Computed values

Compound	Symmetry	System	Functional	Remark	Result	measured
Sr2ZrTiO6	Pmna	-	vdW-DF2	doubtful	harmonic mean of the directional hole effective masses 1.886 m0	-
Al6C3O2	R-3m, rhombohedral	-	DFT (PBE)	-	density of electronic states g(E) within roughly 0.4 eV on either side of the Fermi level 0.220 states/eV per atom	-
ZrNbIr2	Amm2, orthorhombic	-	BLYP	-	atomic volume 18.4 Å3/atom	-
InGaPAs	P-4m2	-	DFT (PBEsol)	-	softest optical mode frequency at q = 0 (negative if unstable) 46.97 cm⁻¹	-
CaNiO2	R-3m, rhombohedral	-	rigid-ion Morse (force field)	doubtful: it relaxed to a cell whose proportions differ from the given one's by over 8%	softest optical mode frequency at q = 0 (negative if unstable) 150.7 cm⁻¹	-
HfNb3Si4	Pmmn	-	DFT (PBEsol)	-	crystallographic density Dx 7.442 g/cm3; mean NN distance 2.595 Å; a-axis lattice constant 3.590 Å; unit cell dimension b 7.507 Å; length of lattice vector c 9.433 Å; average first-shell bond length around the Nb site 2.821 Å	-
W4S7Se	P3m1	-1% uniaxial strain along [11-20]	optB88-vdW	doubtful	average electron effective mass 0.60 m0	-
double perovskite Ca2TiSiO6	-	biaxially strained by +4.5% in the (001) plane	DFT (PBEsol)	-	total energy per atom referenced to zero strain 46.21 meV per atom; ⟨σ∥⟩ (tension positive) 14.97 GPa	-
InBNP	P3m1, trigonal	-	r2SCAN meta-GGA	-	Hill shear modulus 79.65 GPa; E_VRH 200.2 GPa; elastic constant C11 255.5 GPa; elastic constant C12 68.54 GPa; elastic constant C13 55.51 GPa; elastic constant C33 378.4 GPa	-
Al4GeSiS10	Pmn21	-0.8% biaxial strain in the (001) plane	DFT (PBE)	-	a-axis lattice constant 7.122 Å; unit cell dimension b 9.887 Å; length of lattice vector c 9.850 Å; crystallographic density Dx 2.534 g/cm3; mean NN distance 2.227 Å; shortest center-to-vertex distance in the Al coordination polyhedron 2.249 Å	-
FeTaS4	P-6m2, hexagonal	-	PBE+D3(BJ)	-	magnetization M 0.24 μB/atom	-
PbAsO3	Fm-3m, cubic	pressure: 8 GPa	HSE06@PBE	-	theoretical minimum direct band gap 2.133 eV	-
layered hexagonal AlN	P63/mmc	at 10 GPa	MACE-MPA-0+D3(BJ) (machine-learned potential)	-	Hill shear modulus 133.6 GPa; E_VRH 344.1 GPa; enthalpy relative to the wurtzite phase 56.81 meV per atom	AlN (P63mc) at ambient pressure: shear modulus = 131 GPa (ceramic, average over several tests, plate impact tests); AlN (phase not stated) at ambient pressure: Young's modulus = 310 GPa (ceramic, liquid-phase sintered)
W3MoSe8	Pmm2	-1.5% biaxial strain in the (010) plane	rev-vdW-DF2	-	atomic volume 20.1 Å3/atom	-
GeSc2TeS3	Imm2, orthorhombic	biaxially strained by +3.6% in the (001) plane	DFT-LDA	-	maximum distance from Te to its first-shell neighbors 2.860 Å; out-of-plane strain normal to (001) -1.422 %	-
nickel monosilicide (NiSi)	Pmmn, orthorhombic	-	DFT (PBEsol)	doubtful: it includes the strain energy of another functional's geometry	formation energy -0.53 eV atom⁻¹	NiSi (Pnma): formation enthalpy = -89.9 kJ/mol (298 K)
carbon dioxide (CO2)	Fd-3m, cubic	-	DFT (PBEsol)	doubtful: it includes the strain energy of another functional's geometry	formation energy -0.34 eV atom⁻¹	-
Ni4SiGe3	Pm, monoclinic	biaxially strained by +3% in the (010) plane	DFT (PBE)	doubtful	total energy per atom referenced to zero strain 7.605 meV per atom	-
HfTiSSe3	P3m1, trigonal	-	PBE+D3(BJ)	-	softest optical mode frequency at q = 0 (negative if unstable) 32.55 cm⁻¹	-
La2NiMnS6	Fm-3m, cubic	-	DFT (PBEsol)	-	magnetization M 0.34 μB/atom	-
CaSn3O4	-	sheet, +2% in-plane biaxial strain	HSE06@PBE	-	theoretical minimum direct band gap 2.794 eV	-
Al5Ga3	C2/m, monoclinic	-	PET-OMAD-S (machine-learned potential)	doubtful	incompressibility 70 GPa	-
Mn4GaAlB4	C2/m, monoclinic	-	DFT (PBE)	-	formation energy -0.40 eV atom⁻¹	-
MgZnSe2	P3m1	-1.6% biaxial strain in the (0001) plane	DFT (PBEsol)	-	total energy per atom referenced to zero strain 4.405 meV per atom	-
MnS	Cmc21	-2.25% uniaxial strain along [100]	DFT (PBE)	-	magnetization M 0.00 μB/atom	-
GeSi3O8	C2, monoclinic	(001) plane strained biaxially by -2.25%, remaining dimensions unchanged	rigid-ion Morse (force field)	-	total energy per atom referenced to zero strain 2.338 meV per atom; ⟨σ∥⟩ (tension positive) -1.224 GPa	-
Pb2ZrNbO6	P4mm, tetragonal	biaxially strained by +1.2% in the (001) plane	SevenNet-l3i5 (machine-learned potential)	-	atomic volume 14.8 Å3/atom	-
tungsten disulfide (WS2)	P6_3/mmc, hexagonal	biaxially strained by +2.4% in the (0001) plane	PBE+D3(BJ)	-	softest optical mode frequency at q = 0 (negative if unstable) 27.81 cm⁻¹	-
Cs3CuO	P6_3/mmc, hexagonal	under uniaxial strain of +1% in the [1-100] direction	PET-OMAD-S+D3(BJ) (machine-learned potential)	-	atomic volume 33.2 Å3/atom	-
orthorhombic germanium selenide	-	-	HSE06 hybrid DFT	-	theoretical E_gap 1.40 eV	band gap = 1.0 eV (single crystal, optical absorption)
WZrS3Se	P3m1	-	GFN1-xTB (tight binding)	doubtful: it relaxed to a cell whose proportions differ from the given one's by over 8%	softest optical mode frequency at q = 0 (negative if unstable) 14.42 cm⁻¹	-
anatase-type zirconia	I4_1/amd, tetragonal	ε = +3% along [001], all other strain components zero	DFT (PBEsol)	-	ε(0) 16.3	ZrO2 (phase not stated): static permittivity = 25 (gate dielectric)